DFT results

Ir2SbAsTe2 (Pm, monoclinic)
functional: MACE-MPA-0 (machine-learned potential)
volume per atom: 22 Å3/atom

Ti4TaCu3 (P4/mmm)
functional: DFT-PBEsol
compression modulus: 143 GPa

Ba4CaTe5 (R-3m)
functional: DFT-PBEsol
ε(0): 13

K2H2Se (C2/c)
functional: PBEsol+SOC
Debye temperature ΘD from the average sound velocity: 206.1 K

Pb2Sn2S3Se (Pmmm, orthorhombic)
functional: r2SCAN+SOC
volume per atom: 26 Å3/atom

dipotassium monoxide (P4_2/mnm, tetragonal)
functional: DFT (LDA)
enthalpy of formation: -1.3 eV/atom
experiment: K2O (Fm-3m): formation enthalpy = -365.1 kJ/mol (298 K)

YK2O6I (Fm-3m, cubic)
functional: BLYP
remark: without LO-TO splitting
highest-frequency Γ mode without LO–TO splitting: 711 cm^-1

In4BP4Bi (Imm2, orthorhombic)
functional: PET-OMat-S (machine-learned potential)
volume per atom: 25 Å3/atom

CdCa2P2 (P3m1, trigonal)
functional: DFT (LDA)
computed E_gap: 0.7 eV
experiment: CdCa2P2 (Cmc21): optical gap = 1.98 eV (at an unstated temperature, by optical measurements)

TiSTe (R-3m, rhombohedral)
functional: HISS
computed E_gap: 0.0 eV

In2NiAgAu2 (C2, monoclinic)
functional: PBEsol+DMFT
largest long-lived d-shell local moment in the paramagnetic state: 0.148 μ_B
largest equal-time local magnetic moment of any d shell: 0.990 μ_B
quasiparticle mass renormalization: 1.359

Ga5PAsSb3 (R3m, rhombohedral), biaxially strained by +0.8% in the (10-10) plane
functional: DFT-HSE06
volume per atom: 26 Å3/atom

EuNi3 (R-3m)
functional: SevenNet-0 (machine-learned potential)
elastic tensor component C44: 17.85 GPa
Poisson's ratio νH in the Hill approximation: 0.326
longitudinal wave velocity of the polycrystalline aggregate: 4.221 km/s
S-wave velocity of the polycrystalline material: 2.145 km/s
Debye temperature ΘD from the average sound velocity: 277.6 K

SnCaAg2S4 (I-42m, tetragonal)
functional: DFT-HSE06
computed min. direct gap: 2.148 eV

Cd5SeTe4 (R3m)
functional: HISS
computed E_gap: 1.6 eV
experiment: Cd5SeTe4 (alloy, F-43m): band gap = 1.43 eV (photoluminescence)

Ga3InP2Sb2 (P-4m2, tetragonal), biaxially strained by -2% in the (001) plane
functional: r2SCANh
computed E_gap: 0.9 eV

ZnRbAs (P-6m2, hexagonal)
functional: DFT (LDA)
isotropic shear modulus μ (Hill approximation): 28.28 GPa
VRH Young's modulus: 69.59 GPa
elastic tensor component C11: 103.5 GPa
elastic tensor component C12: 32.53 GPa
elastic tensor component C13: 15.78 GPa

Sc2AsSe (P63/mmc), on the lattice of Sc2AsTe
functional: DFT-r2SCAN
mean nearest-neighbour distance: 2.797 angstrom
average Se-site bond length (6 nearest neighbors): 2.927 angstrom

Ni2LiP2 (I4/mmm, tetragonal), biaxially strained by +4.5% in the (001) plane
functional: DFT-r2SCAN
computed E_gap: 0.0 eV

PbTi2O5 (Pmmn)
functional: PET-MAD-S 1.6 (machine-learned potential)
compression modulus: 54 GPa

HgZn2AgMg2 (C2/m, monoclinic), biaxially strained by +2.25% in the (001) plane
functional: DFT-HSE06
remark: without LO-TO splitting
highest-frequency Γ mode without LO–TO splitting: 230 cm^-1

VLiSe3 (Cm, monoclinic)
functional: BEEF-vdW
computed min. direct gap: 0.862 eV

Mo3S5Te (P3m1, trigonal)
functional: rVV10
volume per atom: 20 Å3/atom

Pd5NiHf3Mg3 (Cmm2, orthorhombic), under 4 GPa pressure
functional: optB88-vdW
computed E_gap: 0.0 eV